[OFR2] FeB-type zirconium monogermanide, at p = 2 GPa: D(E) averaged from about 0.2 eV below to about 0.2 eV above E_F = 0.237 states/eV per atom
[PET-OMat-S (machine-learned potential)] rhombohedral InGa3Al2N6 (R3) (remark: without LO-TO splitting): highest optical phonon frequency at Γ = 704 cm^-1
[PBEsol] tetragonal SrCuIn3 (I4mm): K_0 = 54 GPa
[HSE06] Cs2Ag2HfSe4 (C222): calculated smallest direct gap = 3.266 eV
[MACE-MPA-0 (machine-learned potential)] Ba2Ni3P3 (Immm): K_0 = 57 GPa
[HSE06] KAsSeTe (R3m): atomic volume = 28.9 Å³ per atom
[r2SCAN] tetragonal NiPt6In (P4/mmm), (100) biaxial strain, ε = +2%: c lattice constant = 8.005 Å, D_calc = 18.10 g/cm3, mean NN distance = 2.718 Å, shortest In–neighbor distance in the first coordination shell = 2.777 Å, longest In bond length in the first coordination shell = 2.894 Å, (100) out-of-plane strain = -2.750 %
[PET-MAD-S 1.6 (machine-learned potential)] orthorhombic Ga2AlAsN2 (C222_1): G_VRH = 75.95 GPa, Young's modulus (Voigt–Reuss–Hill average) = 191.3 GPa, Poisson's ratio (Hill) = 0.260, empirical Vickers hardness estimate = 11.47 GPa, longitudinal sound speed in the polycrystalline material = 6.700 km/s, shear sound speed (polycrystalline) = 3.817 km/s
[r2SCAN] body-centered cubic tin: a-axis length = 3.774 Å, D_calc = 7.337 g/cm3, mean NN distance = 3.268 Å, shortest Sn–neighbor distance in the first coordination shell = 3.268 Å, longest Sn bond length in the first coordination shell = 3.268 Å [measured: Sn (white tin (tetragonal), I41/amd): density = 7.31 g/cm³]
[r2SCAN] hexagonal Fe3Sn (P6_3/mmc): D(E) averaged from about 0.2 eV below to about 0.2 eV above E_F = 0.532 states/eV per atom, spin polarization near E_F = -31.49 %, maximum local spin moment = 2.606 Bohr magnetons [measured: ordered moment = 2.27 μB (single crystal, for Fe, 2 K, SQUID saturation magnetisation per Fe)]
[r2SCAN] Cd2HgMgTe4 (Cm): average electron effective mass = 0.09 m_0
[BLYP] tetragonal CsAgCdTe2 (I-4m2): atomic volume = 38.8 Å³ per atom